DFT results

Within r2SCAN+rVV10, Cr(110) on top of V-terminated V2AlC(0001) is found to have an interfacial cleavage energy of 5.06 J/m^2, an effective work of adhesion min(W_sep, 2γ_metal) of 5.06 J/m^2, a contact angle of 52.0 deg and a film–substrate separation of 2.25 angstrom.

Within r²SCAN, Heusler MnFe2Si is found to have a volume of 10.8 A^3/atom. When it is measured, the volume is 10.92 Å³/atom (diffraction).

I4/mmm TiGa3(112) on Fm-3m Rb2S(110) was studied in r2SCAN+rVV10, where its minimum distance across the interface d_min equals 2.45 angstrom and its interface dipole potential equals 2.65 eV.

Within DD-r2SCANH with spin-orbit coupling, GeF4 in I-43m is found to have a minimum direct energy gap less the fundamental gap with the dielectric-dependent hybrid DD-r²SCANH of 0.20 eV.

Within r2SCAN+rVV10 with HSE06 band edges, the cubic LaPd3(100)/trigonal La2O2Se(01-11) interface (remark: this method failed a lab check: a barrier's change between two metals on one substrate) is found to have an electron injection barrier of 1.69 eV and a hole injection barrier of 1.57 eV.

Ir on CdSe(0001) was studied in r2SCAN with HSE06 band edges (remark: this method failed a lab check: a barrier's change between two contacts on one III–V crystal; this method failed a lab check: a barrier's change between two nitrides or other such compounds on Si or Ge), where its electron injection barrier equals 0.111 eV and its hole injection barrier equals 1.30 eV.

Within r2SCAN+rVV10, Fm-3m Ni(111) on Pnma Ni3B(010) is found to have a work of separation (WoS) of 4.73 J/m^2, a minimum distance across the interface d_min of 2.01 angstrom and a contact potential of -0.316 eV.

the fcc Ag(111)/monoclinic ZnAs2(100) interface was studied in r2SCAN+rVV10 with HSE06 band edges (remark: this method failed a lab check: a barrier's change between two metals on one substrate), where its electron injection barrier equals 0.577 eV and its hole injection barrier equals 0.303 eV.

Within r2SCAN+rVV10 with HSE06 band edges, P42/mnm MgH2(100) on Fm-3m MgO(100) is found to have a valence band offset (MgH2 relative to MgO) of 0.296 eV and a conduction band offset (MgH2 relative to MgO) of -1.52 eV.

Within r2SCAN+rVV10, Fm-3m RbF(100) on F-43m GaAs(110), fit 2 is found to have a work of separation (WoS) of 0.171 J/m^2, a minimum distance across the interface d_min of 3.48 angstrom and an interface dipole potential of -0.213 eV.

the fcc Au(111)/monoclinic YNbO4(010) interface was studied in r2SCAN+rVV10, where its minimum distance across the interface d_min equals 2.56 angstrom and its interface dipole potential equals 0.569 eV.

Within r2SCAN+rVV10, RuAl(110) on Al2O3(11−20) (corundum structure) is found to have a film–substrate separation of 1.70 angstrom.

Within r2SCAN+rVV10 with HSE06 band edges, the emplectite BiCuS2(001)/trigonal AgScSe2(10-12) interface is found to have a valence band offset (BiCuS2 relative to AgScSe2) of -0.959 eV and a conduction band offset (BiCuS2 relative to AgScSe2) of -1.11 eV.

the tetragonal Sn(101)/cubic NdB6(111) interface was studied in r2SCAN+rVV10, where its work of separation (WoS) equals 0.972 J/m^2, its minimum distance across the interface d_min equals 2.42 angstrom and its contact potential equals -0.0126 eV.

the hexagonal TaS2(0001)/rhombohedral NaHF2(01-12) interface was studied in r2SCAN+rVV10 with HSE06 band edges (remark: this method failed a lab check: a barrier's change between two metals on one substrate), where its electron injection barrier equals 5.62 eV and its hole injection barrier equals 3.79 eV.

the junction between GaAs1−xSbx (x = 0.125) and InAs on a (001) InP substrate was studied in HSE06 + SOC, where its conduction band offset (InAs relative to GaAs0.875Sb0.125) equals -0.352 eV, its valence band offset (GaAs0.875Sb0.125 relative to InAs) equals 0.102 eV, its calculated energy gap of GaAs0.875Sb0.125 equals 0.569 eV and its calculated energy gap of InAs equals 0.319 eV.